DFT-PBEsol predicts that the Pb_Ag defect in AgCuS in No. 63 (substituted fraction x = 1/8) has a lattice constant a of 3.888 Å, a lattice constant b of 6.572 Å, a lattice constant c of 8.189 Å, a mean distance from the doped site to its 2 nearest neighbours of 2.914 Å and a change in volume per atom of -1.092 %. DFT-PBE gives the (010) surface of HfSnO4 in Cmmm (10.4 Å film) a mean distance to the nearest neighbour of 2.038 Å, a distance between the film's outermost nuclei of 9.608 Å and a shortest distance between two atoms of 1.990 Å. DFT-r2SCAN gives the Ge_Si defect in LaCu2Si2 in No. 139 (substituted fraction x = 1/10) a density of states within about 0.4 eV of the Fermi level of 0.271 states/eV per atom. PBE+D3(BJ) predicts that a two-dimensional (2D) nanosheet of TaMoSe4 in No. 12 (1L) has an energy of formation of -0.61 eV/atom. PBE+D3(BJ) predicts that the Si_C^0 defect (site 1 of 3) in SnSi4C5 in No. 119 (50-site supercell) has a computed widest gap near the Fermi level of 0.961 eV and a computed gap between filled and empty levels of 0.961 eV. DFT-PBE gives the Sn_N defect in In4AsN3 in No. 215 (substituted fraction x = 1/12) a substitution energy of 0.50 eV. revPBE+D3 predicts that AlBP2 in No. 115 (remark: doubtful: the cell and its end members may not have kept one structure) has an energy of mixing from BP and AlP in the F-43m structure of 252.9 meV/atom. revPBE+D3(BJ) predicts that a (111) film of SrF2 (about 10 Å thick) has an ionization energy of 7.52 eV. DFT-PBEsol predicts that the Si_N defect (site 6 of 6) in GaAlN2 in No. 156 (substituted fraction x = 1/24) has a substitution energy of 6.30 eV. DFT (LDA) gives TiMo2VTe8 in No. 6 an energy of formation of -0.33 eV/atom. DFT-PBE gives the V_N^0 defect (site 4 of 8) in Ge3Si3N8 in No. 9 (28-site supercell) a computed widest gap near the Fermi level of 1.373 eV and a computed gap between filled and empty levels of 0.224 eV. DFT-PBEsol predicts that a neutral As-on-In antisite in AlIn3SbAs3 in R3m (32-atom cell) has a computed widest gap near the Fermi level of 0.244 eV and a computed gap between filled and empty levels of 0.244 eV. DFT-PBEsol gives the SrCu2As2(1 0 1) surface in No. 139 (7.7 Å thin film) a work function of 4.69 eV. DFT-PBEsol predicts that the AlPS4(1 0 0) surface in No. 82 (11.1 Å thin film) has a mean distance to the nearest neighbour of 2.082 Å, a distance between the film's outermost nuclei of 10.88 Å and a shortest distance between two atoms of 1.915 Å. DFT (LDA) predicts that the (110) surface of TiNiCu in I4mm (8.7 Å film) has a mean distance to the nearest neighbour of 2.403 Å, a distance between the film's outermost nuclei of 6.568 Å and a shortest distance between two atoms of 2.323 Å. rev-vdW-DF2 gives a two-dimensional (2D) nanosheet of 2H-MoTe2 in No. 194 (3-layer-thick film) an electron affinity of 4.16 eV. In the lab, MoTe2 (P63/mmc) shows an electron affinity of 4.14 eV (film, 5.6 nm, UPS valence edge combined with the Tauc gap). DFT-PBE predicts that the GaAlAs2(0 1 0) surface in No. 8 (8.0 Å thin film) has a computed band gap of 1.09 eV. DFT-PBE gives the chalcopyrite AgInS2(1 1 0) surface in No. 122 (4.2 Å thin film) a surface energy of 0.28 J/m2. DFT (LDA) gives SnSi2Ge3 in Imm2 a lattice constant a of 4.009 Å, a lattice constant b of 12.01 Å, a lattice constant c of 5.674 Å, a density of 4.774 g/cm³, a mean distance to the nearest neighbour of 2.408 Å and a shortest distance between two atoms other than H of 2.373 Å. PBE+D3(BJ) predicts that a two-dimensional (2D) nanosheet of TiS2 in No. 194 (1L) has a cleavage energy of 0.47 J/m2. PBE+D3(BJ) predicts that the V_W^0 defect (site 3 of 4) in W4Se7Te in No. 156 (36-atom host supercell, chemical potentials taken from the elemental phases) has a defect formation energy of 3.46 eV. DFT-PBE predicts that the TaZrCu(1 0 0) surface in No. 107 (8.6 Å thin film) has a work function of 3.84 eV. rigid-ion Morse (force field) predicts that MgSiO3 in No. 12 (remark: without LO-TO splitting) has a top optical phonon of 983 cm-1. When MgSiO3 (R-3) is measured, the highest zone-centre phonon is 802 cm⁻¹ (powder, 293 K, Raman spectroscopy). PBE+D3(BJ) predicts that the tetragonal SiS2(1 1 0) surface in No. 122 (6.0 Å thin film) has an electron affinity of 4.48 eV.